Simulation summary

At the optPBE-vdW level, MoCr4Al (F-43m) shows a volume of 12.9 Å³/atom. According to r2SCAN+D3(BJ), C7H7NO2S4 (No. 14) (at 1 GPa) has a volume of 11.2 Å³/atom. As measured, C7H7NO2S4 (P21/c) at ambient pressure has a volume of 11.97 Å³/atom (100 K, diffraction). At the B1WC level, La4SiGeBr4 (No. 10) (+3.6% shear strain between [100] and [010]) shows a theoretical smallest direct gap of 0.879 eV. At the PET-OMat-S (machine-learned potential) level, Ti3Te4 (No. 148) (-2% biaxial strain in the (0001) plane) shows an energy relative to the unstrained cell of 2.804 meV/atom and a mean in-plane stress, positive in tension of -0.795 GPa. According to HSE06, SrIr2P2 (No. 139) (-1.5% uniaxial strain along [110]) has a density of states within about 0.2 eV of the Fermi level of 0.329 states/eV per atom, an energy relative to the unstrained cell of 4.324 meV/atom and a uniaxial stress, positive in tension of -5.079 GPa. According to EAM (force field), Co2Pt3Ni2 (I4mm) has a shear modulus (Hill average) of 55.55 GPa, a Young's modulus (Hill average) of 151.8 GPa, an elastic constant C11 of 302.4 GPa, an elastic constant C12 of 153.1 GPa, an elastic constant C13 of 179.3 GPa and an elastic constant C33 of 178.4 GPa. At the HSE06 level, Al5GaN5As (No. 1) (+2.4% biaxial strain in the (001) plane) (remark: doubtful) shows a hole mass (harmonic mean over directions) of 0.708 m_e. According to r2SCAN, Nb3MoCo2Cu2 (No. 99) has a volume of 14.3 Å³/atom. According to r2SCAN, V5Al (No. 12) has an elastic Debye temperature of 408.7 K. At the HSE06 level, Li2InGaSe4 (I-42m) (remark: doubtful: it relaxed to a cell whose proportions differ from the given one's by over 8%) shows a formation energy of -0.89 eV/atom. At the BEEF-vdW level, M'-LuTaO4 (-2% biaxial strain in the (100) plane) shows a mean electron effective mass of 2.02 m_e. At the PBEsol level, BaRh3Sn2 (P6/mmm) (-3% biaxial strain in the (11-20) plane) shows a volume of 19.9 Å³/atom. According to PBEsol, NiAg3 (P4/nmm) has a volume of 15.1 Å³/atom. According to PET-OMat-S (machine-learned potential), Mn2Zr2CSi2 (No. 139) has a formation energy of -0.65 eV/atom. According to PET-OMat-S (machine-learned potential), Mg4PbP2Bi2 (P4/mmm) has a formation energy of -0.17 eV/atom. At the r2SCAN level, Y2Pd3ZnSi4 (No. 115) (-1% biaxial strain in the (001) plane) shows a volume of 17.0 Å³/atom. At the mBEEF level, SrY2Cl8 (P4/mmm) shows a hole mass (harmonic mean over directions) of 1.225 m_e. According to TM, CoGaAl2 (No. 63) has a density of states within about 0.2 eV of the Fermi level of 0.387 states/eV per atom. According to r2SCAN+rVV10+SOC, C2H18CdN2O12S2 (No. 2) (at 1 GPa) (remark: doubtful) has a hole mass (harmonic mean over directions) of 3.794 m_e. According to PBEsol+DMFT, PtCoAl (Pnma) has a largest lasting moment of a d shell in the paramagnet of 0.580 μB, a largest instantaneous moment of a d shell of 1.509 μB and a mass enhancement of the quasiparticles of 1.846. According to LMBJ, Na2ZnSnSe4 (No. 121) (at 1 GPa) (remark: doubtful) has a mean electron effective mass of 0.60 m_e. At the r2SCAN+rVV10 level, Mg2Sn5ZnO8 (No. 99) shows a mean electron effective mass of 0.47 m_e. At the SevenNet-0 (machine-learned potential) level, Ba2Lu2O5 (No. 46) shows a volume of 18.2 Å³/atom. At the PET-MAD-S 1.6+D3(BJ) (machine-learned potential) level, C6H8O4 (No. 1) shows a volume of 8.8 Å³/atom. Experimentally, it has a volume of 9.21 Å³/atom (293 K, diffraction). According to HSE06+D3, C13H12N2O2 (No. 2) (+1.6% biaxial strain in the (001) plane) has a theoretical smallest direct gap of 3.732 eV, a hole mass (harmonic mean over directions) of 4.790 m_e, an energy relative to the unstrained cell of -0.176 meV/atom and a mean in-plane stress, positive in tension of 0.179 GPa. According to PBEsol, Cu2CrGeSe4 (No. 121) (-1.5% biaxial strain in the (001) plane) has a volume of 21.5 Å³/atom. At the PBEsol level, LiLuCl4 (No. 88) (+2.4% biaxial strain in the (100) plane, other dimensions held) shows an energy relative to the unstrained cell of 6.214 meV/atom and a mean in-plane stress, positive in tension of 2.232 GPa. According to r2SCAN+D3(BJ), SnPt4S10 (C2/m) has a lattice constant a of 21.37 Å, a lattice constant b of 3.569 Å, a lattice constant c of 8.212 Å, a density of 6.816 g/cm³, a mean distance to the nearest neighbour of 2.398 Å and a β of the conventional cell of 108.4 °. At the rev-vdW-DF2 level, TeI (No. 2) (remark: doubtful: it relaxed to a cell whose proportions differ from the given one's by over 8%) shows a mean electron effective mass of 0.29 m_e. At the PBEsol level, Hf4MnPd3 (No. 123) (remark: without LO-TO splitting) shows a highest zone-center phonon frequency of 226 cm-1. According to r2SCAN+D3(BJ), Ge3Cl8 (No. 219) (at 4 GPa) has a lattice constant a of 16.20 Å, a density of 3.134 g/cm³, a mean distance to the nearest neighbour of 2.120 Å, a shortest distance from Ge to its first shell of neighbours of 2.092 Å, a longest distance from Ge to its first shell of neighbours of 2.376 Å and a change in volume of -18.92 %. According to r2SCAN, Mg7MnO8 (No. 123) (-1% uniaxial strain along [110]) has a lattice constant a of 4.214 Å, a lattice constant c of 8.496 Å, a density of 3.887 g/cm³, a mean distance to the nearest neighbour of 2.096 Å, a shortest distance from O to its first shell of neighbours of 2.050 Å and a longest distance from O to its first shell of neighbours of 2.198 Å.